CdZnS2 (space group P3m1), -4.5% biaxial strain in the (0001) plane; DFT (PBE); ΔE vs. the undeformed cell 32.84 meV per atom; mean in-plane normal stress in the tension-positive convention -5.317 GPa
ilmenite-type manganese metastannate, +3% (0001) biaxial strain, out-of-plane dimension fixed; DFT (LDA); total magnetic moment per atom 0.0 Bohr magnetons per atom
tetragonal SnTiBa2O6 (space group P4/mmm), (001) biaxial strain, ε = +0.75%; DFT (LDA); mean atomic volume 13 A^3/atom
rocksalt lead monosulfide; DFT (PBEsol); polycrystalline shear modulus in the Voigt-Reuss-Hill approximation 33.24 GPa; VRH Young's modulus 84.26 GPa; c11 149.2 GPa; c12 16.00 GPa; c44 20.03 GPa; vs experiment: shear modulus 31.9 GPa (galena, 298 K, Voigt-Reuss-Hill average), Young's modulus 70.2 GPa (300 K, from measured sound speeds, ultrasonic pulse-echo), C11 127 GPa (galena, single crystal, 298 K), C12 29.8 GPa (galena, single crystal, 298 K), C44 24.8 GPa (galena, single crystal, 298 K)
cubic CaSO4 (anhydrous calcium sulfate) (space group F-43m); hybrid DFT (HSE06); computed band-gap energy 6.6 eV
orthorhombic MgCl2 (anhydrous magnesium chloride) (space group Cmcm); PBE+D3(BJ); total energy relative to the octahedrally coordinated 1T polytype 225.6 meV per atom
tetragonal YTaO4 (yttrium orthotantalate) (space group P-4m2), P = 12 GPa; GW (G0W0 from PBE); computed band-gap energy 3.5 eV; vs experiment: YTaO4 (phase not stated) at ambient pressure: optical gap 5.2 eV (luminescence excitation spectrum)
tetragonal LiBSiSe4 (space group I-4); DFT (PBEsol); bulk elastic modulus 38 GPa
Eu7F12ClBr (space group P-6); PBE+U; a-axis lattice constant 10.20 Å; cell length c 3.993 Å
FeSbO4 (space group F222), +1.6% biaxial strain in the (100) plane; DFT (PBE); computed band-gap energy 1.4 eV
B2 ruthenium monoaluminide (space group Pm-3m); SevenNet-0 (machine-learned potential); polycrystalline shear modulus in the Voigt-Reuss-Hill approximation 57.55 GPa; VRH Young's modulus 155.8 GPa; c11 241.2 GPa; c12 144.9 GPa; c44 64.84 GPa; isotropic Poisson ratio (VRH) 0.353; vs experiment: shear modulus 106 GPa (polycrystal, experimental column of Table 8), Young's modulus 271 GPa (polycrystal, experimental column of Table 8), Poisson's ratio 0.28 (polycrystal, experimental column of Table 8)
trigonal Zr2HfO6 (space group P-3m1); DFT (LDA) (remark: doubtful: it includes the strain energy of another functional's geometry); formation energy -3.9 eV atom⁻¹